Compound & Symmetry & System & Theory & Remark & Result & experimental value \\
\hline
MgCd$_3$S$_3$Se & P3m1, #156 & external pressure of 1 GPa & PBEsol & without LO-TO splitting & highest Γ-point phonon frequency 324 cm⁻¹ & - \\
Y3Co2Ga & P4/mmm & - & HSE03 & doubtful & spin polarization near the Fermi level 5.88 % & - \\
L12 Pd3Sn & Pm-3m & +2% biaxial strain in the (110) plane & HSE06 & - & calculated E$_g$ 0.00 eV & - \\
Nb2Ti2CN2 & Imm2 & on the lattice of Nb2Mo2CN2 & optB86b-vdW & - & DOS within ~0.2 eV of E$_F$ 0.489 states/eV per atom & - \\
SnCl$_3$ & R-3, #148 & - & optB88-vdW & - & calculated E$_g$ 2.35 eV & - \\
Hf$_2$ZrGa$_3$Al$_6$ & Fmmm, #69 & external pressure of 4 GPa & PET-OMat-S (machine-learned potential) & without LO-TO splitting & highest Γ-point phonon frequency 339 cm⁻¹ & - \\
CaMgSe2 & P4/mmm & - & GLLB-SC & - & hole effective mass (harmonic mean over directions) 0.437 m₀ & - \\
TaZr2 & I4/mmm & - & LDA & - & DOS within ~0.2 eV of E$_F$ 1.588 states/eV per atom & - \\
MgSc$_2$Ir & P4/mmm, #123 & cell parameters taken from MgSc$_2$Ni & r2SCAN & doubtful & average Fermi velocity 2.726 10⁵ m/s & - \\
chalcopyrite cadmium tin arsenide & - & +3% [110] uniaxial strain & r2SCAN & - & lattice constant a 6.236 angstrom; lattice constant c 11.81 angstrom; ρ 5.511 g/cc; average nearest-neighbor distance ⟨d$_{NN}$⟩ 2.634 angstrom; min. As–1NN distance 2.625 angstrom; maximum first-shell As–neighbour separation r$_{max}$ 2.687 angstrom & unstrained CdSnAs2 (chalcopyrite, I-42d): a = 6.099, c = 11.926 Å (powder XRD), density = 5.72 g/cm³ \\
Zr$_4$CN & Cmmm, #65 & - & r2SCAN & - & maximum first-shell Zr–neighbour separation r$_{max}$ 2.303 angstrom & - \\
K$_3$RbAg$_2$Sb$_2$ & Pm, #6 & - & PBEsol & - & incompressibility 19 GPa & - \\
Li3Tl & Fm-3m & - & rVV10 & - & DOS within ~0.2 eV of E$_F$ 0.394 states/eV per atom; average Fermi velocity 8.428 10⁵ m/s & - \\
Sr2TiRuO6 & Fm-3m & - & r2SCAN & - & ρ 5.812 g/cc; average nearest-neighbor distance ⟨d$_{NN}$⟩ 2.113 angstrom; lattice constant a 7.831 angstrom; mean interatomic distance between titanium and its 6 nearest neighbouring atoms 1.947 angstrom; mean interatomic distance between ruthenium and its 6 nearest neighbouring atoms 1.969 angstrom & - \\
Ta$_5$Pt$_2$ & I4/mmm, #139 & - & PBEsol & without LO-TO splitting & highest Γ-point phonon frequency 175 cm⁻¹ & - \\
GaAl$_2$Sb$_3$ & I-4m2, #119 & - & mBEEF & - & calculated E$_g$ 1.07 eV & - \\